With r2SCAN+rVV10+SOC, we obtain for Zn₂Pd₃Hf₃ (space group P6₃/mcm) a density of states within about 0.4 eV of the Fermi level of 0.592 states/eV per atom.

With r2SCAN+SOC, we obtain for the (010) surface of NbWMo4 (space group Cmm2) (4.5 Å film) a work function of 4.52 eV.

Calculations on Pb substituting for Sn (site 2 of 3) in Ca2RhIr3Sn4 (space group C222) (1 in 12) with DFT (LDA) yield a density of states within about 0.4 eV of the Fermi level of 0.513 states/eV per atom.

Calculations on Ag₅Ti₂ (space group I4/mmm) with SevenNet-0 (machine-learned potential) yield a lowest optical phonon at the zone centre (negative if imaginary) of 42.58 cm⁻¹.

Calculations on a (11-20) film of W2C (about 10 Å thick, with Mo for the outermost W) with SG4 yield a density of states within about 0.2 eV of the Fermi level of 0.627 states/eV per atom.

With rVV10, we obtain for a (100)-oriented film of MnScSi (slab thickness of about 8 Å, surface indexed in the ordered cell) a work function of 4.17 eV.

With r2SCAN+D3(BJ)-ATM, we obtain for a neutral H interstitial in BaCu2GeS4 (space group P3121) (24-atom cell, from the pure elements) a defect formation energy of 1.02 eV.

Calculations on the HgCaSrP₂ (010) surface (space group Cmc2₁) (8.3-Å-thick slab) with DFT-HSE06 yield a mean distance to the nearest neighbour of 2.730 Å, a distance between the film's outermost nuclei of 6.197 Å and a shortest distance between two atoms of 2.506 Å.

With EV93, we obtain for the NiPdPtMo (110) surface (space group P4mm) (5.7-Å-thick slab) a computed band gap of 0.00 eV.

With DFT-r2SCAN, we obtain for Sc₂Y₂La₂O₉ (space group Cm) a lattice constant a of 18.28 Å, a lattice constant b of 3.886 Å and a lattice constant c of 6.164 Å.

With r2SCAN+D4, we obtain for AgAlS2 (space group Pna21) an energy of formation of -0.96 eV/atom.

With rVV10, we obtain for the (100) surface of Ta2Pd (space group P4/nmm) (8.2 Å film) a work function of 4.29 eV.

Calculations on the (010) surface of La2OS2 (space group Cmc21) (22.9 Å film) with PBEsol+D3 yield an electron affinity of 2.66 eV.

With DFT-r2SCAN, we obtain for In on the Pt site (In_Pt) in Al₃Pt₂ (space group P3̄m1) (5.56% In-doped) a density of states within about 0.4 eV of the Fermi level of 0.150 states/eV per atom.

With DFT-r2SCAN, we obtain for Al₂CuCo₂ (space group I4/mmm) a density of states within about 0.2 eV of the Fermi level of 0.692 states/eV per atom, a spin polarisation near the Fermi level of -60.36 % and a largest spin moment on one atom of 1.490 μB.

With DFT-PBEsol, we obtain for Hg5SSeTe3 (space group Cm) a lattice constant a of 7.741 Å, a lattice constant b of 4.468 Å and a lattice constant c of 18.45 Å.

Calculations on Ru on the Zn site (Ru_Zn) in zinc-blende ZnSe (space group F4̄3m) (1-in-16 replacement) with MACE-MPA-0 (machine-learned potential) yield a substitution energy of 3.10 eV.

Calculations on Be on the Cu site (Be_Cu) (site 1 of 5) in WCu₂O₄ (space group P1̄) (1-in-8 replacement) with DFT-r2SCAN (remark: doubtful: the result may have an error that comes from the set-up or the analysis) yield a largest spin moment on one atom of 0.361 μB.

Calculations on a neutral Zn-site vacancy (V_Zn) in Zn₂La₅Te (space group I4/mcm) (32-atom simulation cell, with respect to the elemental phases) with PET-OMat-S (machine-learned potential) yield a defect formation energy of 1.22 eV.

Calculations on a neutral Al interstitial (Alᵢ) in Al₃Ir₂La (space group Cmcm) (24-atom host supercell) with r2SCAN+SOC yield a density of states within about 0.4 eV of the Fermi level of 0.402 states/eV per atom.

Experiment gives Ba3GeO (orthorhombic inverse perovskite, Pnma) a band gap of 0.58 eV (ceramic, 300 K, diffuse reflectance). Calculations on Ba3GeO (space group I4/mcm) with DFT-PBEsol yield a computed band gap of 0.00 eV.

With DFT (LDA), we obtain for Mo₂VNb₃Si₄ (space group Amm2) a density of states within about 0.4 eV of the Fermi level of 0.709 states/eV per atom.

Calculations on an ultrathin sheet of AcFBrI (space group R3m) (3-layer) with rVV10 yield a computed smallest direct gap of 3.225 eV.

Calculations on the Al₃Ca₂ (100) surface (space group Fdd2) (7.6-Å-thick slab) with DFT-PBEsol yield a computed band gap of 0.00 eV.